Within DFT (r2SCAN), CaPr<sub>5</sub>C<sub>2</sub>Br<sub>9</sub> (Cm, monoclinic) is found to have a formation energy of -1.7 eV/atom.
The (01-12) surface of Pt2BP7F24 (R3m) was studied in r2SCAN+rVV10, where its surface energy equals 0.1 J/m2.
Cs<sub>3</sub>K<sub>3</sub>Ba<sub>4</sub>Ta<sub>2</sub>O<sub>12</sub> (Cm, monoclinic) was studied in r2SCAN+rVV10, where its shear modulus equals 20 GPa and its Young's modulus equals 54 GPa.
Within r2SCAN+rVV10, Sr9In2As6Te3 (Aem2) is found to have a volume of 32 Å³/atom.
Within r2SCAN+rVV10, TiSnWO<sub>7</sub> (P2<sub>1</sub>/c, monoclinic) is found to have a calculated band gap of 2.3 eV.
CaInN (P4/nmm, tetragonal) (wavelength: 633, thickness: 10) was studied in r2SCAN, from the optical spectrum, where its plasma energy of the free electrons equals 4.73 eV.
CuP15 (P21/c) was studied in derived from HSE06, and from the study of doping limits (r2SCAN, against HSE06's band edges), where its span between the two doping limits equals 0.62 eV.
Within r2SCAN+U ΔSCF, scaled to measurement, Gd<sub>2</sub>LuYSi<sub>2</sub>O<sub>10</sub> (P-1, triclinic) (site: Gd1) is found to have an energy of Ce³⁺'s lowest 4f-5d absorption of 3.46 eV and an energy of Ce³⁺'s 5d-4f emission of 2.77 eV.
Cu(NO<sub>3</sub>)<sub>2</sub> (Cmc2<sub>1</sub>, orthorhombic) was studied in r2SCAN+U+rVV10, where its calculated least direct gap equals 2.11 eV.
Within DFT (r2SCAN), Mg<sub>3</sub>Nb<sub>2</sub>O<sub>8</sub> (P2<sub>1</sub>/c, monoclinic) is found to have a volume of 14 Å³/atom.
Within hybrid DFT (HSE06), RaHfS<sub>3</sub> (P6<sub>3</sub>/mmc, hexagonal) is found to have a calculated least direct gap of 0.98 eV.
the Ti<sub>7</sub>V<sub>2</sub>Sn<sub>2</sub>C<sub>6</sub>N<sub>2</sub>(0001) surface (P-3m1, trigonal) was studied in DFT (r2SCAN), where its work function equals 4.9 eV.
Within DFT (r2SCAN), Lu<sub>2</sub>Si<sub>2</sub>O<sub>7</sub> (P4<sub>3</sub>2<sub>1</sub>2, tetragonal) is found to have a volume of 12 Å³/atom. In the lab, it shows a volume of 11.70 Å³/atom (293 K, diffraction).
Within hybrid DFT (HSE06), BiAsO4 (P21/c) is found to have a calculated band gap of 4.8 eV.
CsPbF<sub>3</sub> (R-3, rhombohedral) was studied in hybrid DFT (HSE06), where its formation energy equals -2.5 eV/atom.
triclinic CrC7O5NHF2 (P-1) was studied in hybrid DFT (HSE06), where its calculated band gap equals 4.6 eV.
Sr3P2H4 (C2/m) was studied in r2SCAN+rVV10, where its formation energy equals -0.8 eV/atom.
Within DFT (r2SCAN), Sc<sub>6</sub>Ti<sub>20</sub>IrN<sub>27</sub> (Fm-3m, cubic) is found to have a shear modulus of 184 GPa and a Young's modulus of 451 GPa.
Within r2SCAN+rVV10, GaTeCl (Pnnm) is found to have a shear modulus of 15 GPa and a Young's modulus of 38 GPa.
Within r2SCAN+rVV10, Sr<sub>3</sub>GaN<sub>3</sub> (P2<sub>1</sub>/c, monoclinic) is found to have a bulk modulus of 87 GPa.
Within DFT (r2SCAN), the MnCo<sub>2</sub>Si<sub>2</sub>(02-21) surface (P-3m1, trigonal) is found to have a surface energy of 1.8 J/m2.
Within DFT (r2SCAN), Sc<sub>2</sub>TlB<sub>3</sub> (P-6m2, hexagonal) is found to have a volume of 14 Å³/atom.
Within r2SCAN+rVV10, Y<sub>2</sub>O<sub>2</sub>Te (I4/mmm, tetragonal) is found to have a bulk modulus of 89 GPa.
MoAs<sub>23</sub>Te<sub>24</sub>Se<sub>24</sub> (P1, triclinic) was studied in r2SCAN+rVV10, where its formation energy equals 0.0 eV/atom.